Within DFT (r2SCAN), La2Rh2Zn15 [C2/m] is found to have a cell volume per atom of 16.4 A^3/atom. Bi3AsTe6 [#8] was studied in r²SCAN+D4, where its cell volume per atom equals 33.9 A^3/atom. Ag8PbCd3Zn12Ga8S32 [#1] was studied in HSEsol, where its cell volume per atom equals 21.0 A^3/atom. Sr2CaReO6 [P21/c] was studied in DFT (r2SCAN), where its cell volume per atom equals 13.8 A^3/atom. Within DFT (r2SCAN), Mg4ZrTi5O16 [P1] is found to have a cell volume per atom of 11.3 A^3/atom. U2RuC2 [#139] was studied in DFT (r2SCAN), where its cell volume per atom equals 14.9 A^3/atom. K3PdHg2 [#62] was studied in DFT (r2SCAN), where its cell volume per atom equals 36.0 A^3/atom. Experimentally, BaF2 (Fm-3m) has a volume of 19.86 Å³/atom (diffraction). Within DFT (r2SCAN), BaF2 [#194] is found to have a cell volume per atom of 16.8 A^3/atom.